Computed values

crystal, space group, system, theory, remark, result, experimental value
rhombohedral YLuSc2O6, R3, -, GGA-PBEsol, -, computed band gap 4.12 eV, -
orthorhombic AuCuSn8, C222, -, GGA-PBEsol, -, energy of formation -0.07 eV per atom, -
HfSSe, P2/m, -, LDA, -, computed smallest direct gap 0.525 eV, -
TiAl, P-6m2, "(11-20) surface, 5.7 Å film", GGA-PBEsol, -, mean distance to the nearest neighbour 2.685 Å; distance between the film's outermost nuclei 4.139 Å; shortest distance between two atoms 2.648 Å, -
trigonal YInAlN3, P3m1, -, PBE0+D3(BJ), -, computed widest gap near the Fermi level 3.387 eV; computed gap between filled and empty levels 3.387 eV, -
tetragonal Fe2ZrSi2, I4/mmm, "(100) slab, 5.7 Å film", LDA, doubtful, density of states within about 0.2 eV of the Fermi level 1.081 states/eV per atom, -
trigonal Zr2VN3, P-3m1, "(10-10) slab, 10.9 Å film", GGA-PBEsol, doubtful, mean distance to the nearest neighbour 2.064 Å; distance between the film's outermost nuclei 9.705 Å; shortest distance between two atoms 1.857 Å, -
Cu2O, Pn-3m, "(111) surface, 9.8 Å film", AM05, -, surface energy 0.95 J/m², -
CrBr2Cl, -, sheet, PBE+rVV10L+U, -, net moment 0.75 μB per atom, -
BaNCSCl, P21/m, -, PET-OMAD-S (machine-learned potential), -, volume 22.6 Å³ per atom, volume 23.32 Å³/atom (diffraction)
A-La2O3, -, -, LDA, -, computed widest gap near the Fermi level 3.729 eV; computed gap between filled and empty levels 3.729 eV, band gap 5.4 eV
MnP-type PdSi, Pnma, "(010) surface, 3.5 Å film", GGA-PBE, doubtful: it includes the strain energy of another functional's geometry, surface energy 1.44 J/m², -
TaMoC2, P-6m2, -, r²SCAN, -, lattice constant a 2.973 Å; lattice constant c 5.690 Å, -
HfMoO5, Pm, -, r2SCAN+rVV10, -, volume 13.3 Å³ per atom, -
tetragonal MgGaAlSe4, I-4, -, GGA-PBEsol, -, lattice constant a 5.716 Å; lattice constant c 10.72 Å, -
TiO2-II, Pbcn, "(010) surface, 11.0 Å film", GGA-PBEsol, -, computed smallest direct gap 2.680 eV, "bulk TiO2 (anatase, I41/amd): smallest direct gap 3.5 eV"
HfTe2, -, two-dimensional crystal, GGA-PBEsol, -, lattice constant a 3.866 Å; height between the outermost atoms 3.571 Å, -
V10B4PbSi, I422, -, PET-OMAD-S (machine-learned potential), -, shear modulus (Hill average) 133.9 GPa; Young's modulus (Hill average) 326.9 GPa; highest zone-centre vibration of the computed cell 639.6 cm⁻¹; energy of mixing from V5B2Si and V5B2Pb in the I4/mcm structure 23.95 meV/atom; Poisson's ratio (Hill average) 0.221; longitudinal speed of sound in a polycrystal 7.307 km/s, -
orthorhombic GaAl2P2N, Imm2, "(100) slab, 7.2 Å film", GGA-PBEsol, -, ionization potential 5.22 eV, -
triclinic In6GaAs7, P1, "neutral gallium self-interstitial (Ga_i), 28-atom cell, from the pure elements", GGA-PBE, doubtful: it includes the strain energy of another functional's geometry, defect formation energy 2.15 eV, -
ZrMoN2, P-6m2, "Hf substituting for Zr, 25% Hf", r²SCAN, -, lattice constant a 2.984 Å; lattice constant c 5.662 Å; mean distance from the doped site to its 6 nearest neighbours 2.295 Å; change in volume per atom -0.558 %, -
monoclinic AlVSe4, P2/m, "two-dimensional crystal, 2 layers", PBE+D3(BJ), -, mean distance to the nearest neighbour 2.464 Å; height between the outermost atoms 8.995 Å; mean spacing of the layers 5.917 Å, -
orthorhombic ZrO2, Pnma, "hafnium replacing zirconium (Hf_Zr), 1 in 8", GGA-PBE, -, lattice constant a 6.520 Å; lattice constant b 4.035 Å; lattice constant c 9.766 Å; mean distance from the doped site to its 5 nearest neighbours 2.034 Å; change in volume per atom -0.374 %, -
trigonal In3NPAs, P3m1, "neutral phosphorus antisite on the nitrogen site (P_N), 24-atom cell", r²SCAN, -, density of states within about 0.4 eV of the Fermi level 0.076 states/eV per atom, -
Pt3Fe, P4/mmm, "Co substituting for Fe, 1 in 8", LDA, -, lattice constant a 3.837 Å; lattice constant c 3.805 Å; mean distance from the doped site to its 12 nearest neighbours 2.704 Å; change in volume per atom -0.244 %, -
orthorhombic Ti2Al2CN, Imm2, -, GGA-PBE, doubtful: it includes the strain energy of another functional's geometry, energy of formation -0.52 eV per atom, -
B3 ZnO, -, "(110) slab, 9.7 Å film", PBE0@PBE, -, computed band gap 3.52 eV, "bulk ZnO (zinc blende, F-43m): band gap 3.27 eV"
orthorhombic TaMo, Cmmm, "(100) slab, 6.5 Å film", r²SCAN, -, surface energy 3.57 J/m², -
monoclinic Al6As2PSb3, Cm, -, PW91, -, mean electron mass 0.12 electron masses, -
rhombohedral Sr2OS, R-3m, "(11-20) slab, 5.9 Å film", HSE06@PBE, -, computed band gap 2.53 eV, -
monoclinic SnGe3S2Te2, Pm, -, GGA-PBE, -, shear modulus (Hill average) 16.67 GPa; Young's modulus (Hill average) 39.75 GPa; highest zone-centre vibration of the computed cell 282.3 cm⁻¹; Poisson's ratio (Hill average) 0.192; longitudinal speed of sound in a polycrystal 2.900 km/s; transverse speed of sound in a polycrystal 1.790 km/s, -
MgO, F-43m, -, rigid-ion Morse (force field), -, shear modulus (Hill average) 29.95 GPa; Young's modulus (Hill average) 83.03 GPa; elastic constant C11 135.6 GPa; elastic constant C12 114.2 GPa; elastic constant C44 57.88 GPa, "MgO (Fm-3m): shear modulus 129 GPa (isotropic-solid value), Young's modulus 332 GPa (polycrystal)"